First-principles data

## BeCdGe2As4 [I-4], temperature: 300
Boltzmann equation in PET-MAD, on a structure that the potential relaxed and DFT didn't results
mean lattice thermal conductivity κ_L at 300 K (BTE, machine learning potential): 13.55 W m⁻¹ K⁻¹
lattice thermal conductivity along the most conductive direction at 300 K from the Boltzmann transport equation with a machine-learned potential: 14.52 W m⁻¹ K⁻¹
min. principal κ_L (300 K, BTE, MLIP): 11.62 W m⁻¹ K⁻¹
κ_L,max/κ_L,min at 300 K (MLIP, BTE): 1.25
mean phonon thermal conductivity κ_ph at 300 K for isotopically pure material (Boltzmann transport, machine-learned force field): 14.02 W m⁻¹ K⁻¹
average fractional linewidth Γ/ω at T = 300 K from the phonon BTE with an ML potential: 0.55 %

## Rb3Mo2Br9 [P63/mmc]
r2SCAN+U+rVV10 results
bulk modulus: 16 GPa

## SrIrSnH2 [P63/mmc, No. 194]
r2SCAN results
magnetic moment per atom: 0.0 μB/atom

## Cs2Li2SiO4 [P-1, No. 2]
r2SCAN results
bulk modulus: 44 GPa

## Ba3GeO5 (101) [I4/mcm, No. 140]
r2SCAN results
ionisation energy: 4.3 eV

## Ca3Ag4 [R-3, No. 148]
PBEsol results
magnetic moment per atom: 0.0 μB/atom

## La3Ga3Al2SnO14 (11-21) [P321, No. 150]
r2SCAN results
surface energy γ: 1.2 J m-2

## inverse spinel NiFe2O4 [Imma]
Boltzmann equation in the hybrid HSE06 results
off-diagonal fraction κ_OD/κ_L at 300 K from phonon Boltzmann transport at the HSE06 level: 1.80 %
HSE06 mean relative line width of the phonon modes at 300 K from the Peierls-Boltzmann equation: 1.39 %

## CuMnO2 [C2/m, No. 12]
r2SCAN results
bulk modulus: 129 GPa
measured: bulk modulus 116 GPa (monoclinic distorted delafossite, powder, synchrotron XRD in diamond anvil cell)

## SrSn3S4 [R-3m, No. 166]
r2SCAN+rVV10 results
mass density: 4.71 g/cm^3
E_compound − E_competing phases: 103 meV atom⁻¹
cohesive energy (E_coh): 3.99 eV per atom

## PdP4 [P21/c, No. 14]
r2SCAN results
magnetic moment per atom: 0.0 μB/atom

## chromium(III) telluride [P-31c, No. 163]
r2SCAN+DMFT at 600 K with a fixed double counting, paramagnetic, with an assumed rate for phonons results
remark: sensitive to the assumed scattering
Seebeck coefficient S at T = 600 K from dynamical mean-field theory: 14.3 μV/K

## Al2C [P63/mmc]
r2SCAN results
mass density: 2.79 g/cm^3
E_compound − E_competing phases: 99 meV atom⁻¹
cohesive energy (E_coh): 5.01 eV per atom

## Ni2HfSb [P63/mmc, No. 194]
r2SCAN results
E_form: -0.5 eV per atom

## PbAl2S4 [Cccm, No. 66]
r2SCAN+rVV10 results
E_form: -1.1 eV per atom

## MgHg3Se4 [P-43m, No. 215]
Boltzmann equation in r2SCAN+rVV10 results
mean ratio of phonon line width to phonon frequency at 300 K (DFT-BTE, r2SCAN): 11.58 %